Calculations on LiNiPO4 (space group Pnma) with hybrid DFT (HSE06) yield a calculated Eg (direct) of 5.63 eV. In experiments on it, the optical gap is 5.1 eV (powder, main absorption edge in diffuse reflectance).

Calculations on NaCaB5O6(OH)6·5H2O (space group P-1) with DFT (PBEsol) yield a calculated Eg (direct) of 5.34 eV.

With hybrid DFT (HSE06), we obtain for Cs2SnI6 (space group Fm-3m) (on the r2SCAN+rVV10 structure) a calculated Eg (direct) of 0.77 eV.

With AM05, we obtain for ThOSe (space group P4/nmm) a calculated Eg (direct) of 0.61 eV. When ThOSe (P4/nmm) is measured, the band gap is 1.65 eV (single crystal, single-crystal optical absorption).

Calculations on NaInO2 (space group R-3m) with r²SCAN0 yield a calculated Eg (direct) of 4.94 eV. In the lab, NaInO2 (R-3m) shows a band gap of 3.9 eV (rhombohedral delafossite, powder, diffuse reflectance spectroscopy).

With PBE0, we obtain for Pb2Nb2O3(SeO3)4 (space group C2/c) a calculated Eg (direct) of 4.79 eV.

Calculations on Na2ZnGe2S6 (space group Cc) (at the r2SCAN geometry) with B3LYP (remark: it relaxed far from the starting structure) yield a calculated Eg (direct) of 3.77 eV. In experiments on it, the band gap is 3.25 eV.

Calculations on Rb3Nb2AsSe11 (space group Cc) (structure relaxed with r2SCAN+rVV10) with PBE0 yield a calculated Eg (direct) of 2.70 eV.

With G₀W₀@r²SCAN, plus r²SCAN's shift by spin-orbit coupling, we obtain for TlPbI3 (space group Cmcm) (structure relaxed with r2SCAN+rVV10) a calculated Eg (direct) of 2.56 eV. Experimentally, it has an optical gap of 2.17 eV (at an unstated temperature, by optical absorption, on a single crystal).

Calculations on weissbergite (TlSbS2) (structure relaxed with r2SCAN+rVV10) with an optimally tuned hybrid with spin-orbit coupling yield a calculated Eg (direct) of 1.90 eV. Experimentally, it has a smallest direct gap of 1.69 eV (300 K, reflectivity).

Calculations on LiGaO2 (space group Pna21) (on the r2SCAN structure) with r²SCAN with spin-orbit coupling yield a calculated Eg (direct) of 3.97 eV. Measurements on it find a band gap of 5.2 eV.

Calculations on 2H-WSe2 with HSE06, corrected for spin-orbit coupling yield a calculated Eg (direct) of 1.74 eV. Experimentally, it has a smallest direct gap of 1.62 eV (spectroscopic ellipsometry).